1. monoclinic GaAlO$_3$, -0.75% biaxial strain parallel to (001): SevenNet-l3i5 (machine-learned potential) average volume per atom 10.3 A^3/atom
2. Cl4 Cs2 K1 Li1 in No. 99: PW91 theoretical direct band gap 4.259 eV
3. Li4ScNbN4 in P2/m, -3% uniaxial strain along [100]: DFT-PBEsol cell parameter a 5.225 Å, cell length b 3.182 Å, c-axis length 5.521 Å, density 4.010 g cm⁻³, mean nearest-neighbour (NN) spacing 2.025 Å, minimum distance from N to its nearest neighbors 1.966 Å
4. SrCr$_2$As$_2$ in No. 139, uniaxial strain ε = +3.6% along [001]: BLYP density of states N(E) averaged over approximately E$_F$ ± 0.2 eV 0.662 states/eV per atom, largest single-site spin moment (m$_{max}$) 2.412 Bohr magnetons; vs lab value: SrCr2As2 (I4/mmm): ordered moment = 1.9 μB (for Cr, give or take 0.1, at 12 K, by neutron diffraction, on a polycrystal)
5. Li$_2$PtGa in No. 216: optB88-vdW softest optical mode frequency at q = 0 (negative if unstable) 139.1 cm⁻¹
6. AuSn$_2$ in No. 225: DFT (LDA) (remark: doubtful) density 9.914 g cm⁻³; vs lab value: AuSn2 (Pbca): density = 10.168 g/cm³ (296.9 K, specific gravity of alloy at this composition)
7. CoIn2MnO6 in P21/c: PBE+U net magnetization 0.60 μB/atom
8. Al3PAs2 in Imm2: RPBE theoretical energy gap 1.62 eV